Simulation summary

| crystal | symmetry | system | method | V/N [Å³ per atom] | expt. |
|---|---|---|---|---|---|
| AgAlS2 | R3m | - | HSE06 | 18 | AgAlS2 (P3m1): volume 18.14 Å³/atom (diffraction) |
| tetragonal ordered Pd5AuSe0.5S0.5 | I4/mmm | uniaxially strained by +1% along [001] | PBEsol | 16 | - |